r2SCAN meta-GGA predicts that zinc-blende BP in F-43m (+3% uniaxial strain along [111], other dimensions held) (remark: without LO-TO splitting) has a highest-frequency Γ mode without LO–TO splitting of 807 1/cm. Experiment gives unstrained BP (zinc blende, F-43m) a highest zone-centre phonon of 794 cm⁻¹ (300 K, Raman scattering).
GGA-PBE gives an isolated sheet of tungsten telluride (+1.5% biaxial strain in its plane) a harmonic mean of the directional hole effective masses of 0.387 mₑ, a strain energy of 4.277 meV per atom and a mean in-plane stress (σxx + σyy)/2 (negative in compression) of 1.478 N/m.
GGA-PBEsol gives Hf8N5 in P-4m2 (+3.6% uniaxial strain along [001]) a density of states within about 0.4 eV of the Fermi energy of 0.425 states/eV per atom and a uniaxial stress (+ tensile, − compressive) of 10.05 GPa.
vdW-DF-cx gives NbSbBr in P3m1 (+0.5% biaxial strain in the (0001) plane) a density of states within about 0.2 eV of the Fermi energy of 0.748 states/eV per atom, a Fermi velocity averaged over the Fermi surface of 3.341 10⁵ m/s, a strain energy of 0.711 meV per atom and an average in-plane stress (tensile positive) of 0.705 GPa.
PET-MAD-S 1.6 (machine-learned potential) gives In4Sb2STe8 in C2/m (remark: doubtful: it includes the strain energy of another functional's geometry) a formation enthalpy of -0.35 eV/atom.
PBE+U predicts that MnTi2As2O10 in P21/c has an atomic volume of 13.4 A^3/atom.
GGA-PBE gives an isolated sheet of MoVS4 a mean nearest-neighbor separation of 2.369 Å, a z_max − z_min of the atomic positions of 3.054 Å, a lattice constant a of 3.184 Å, a b of 5.529 Å and an average distance from the S site to its 3 nearest neighbors of 2.382 Å.
GGA-PBE predicts that wurtzite aluminum antimonide in P63mc (+1% biaxial strain in the (11-20) plane) has a harmonic mean of the directional hole effective masses of 0.184 mₑ, a strain energy of 1.895 meV per atom and an average in-plane stress (tensile positive) of 1.022 GPa. In the lab, unstrained AlSb (F-43m) shows a hole mass of 0.4 m_e.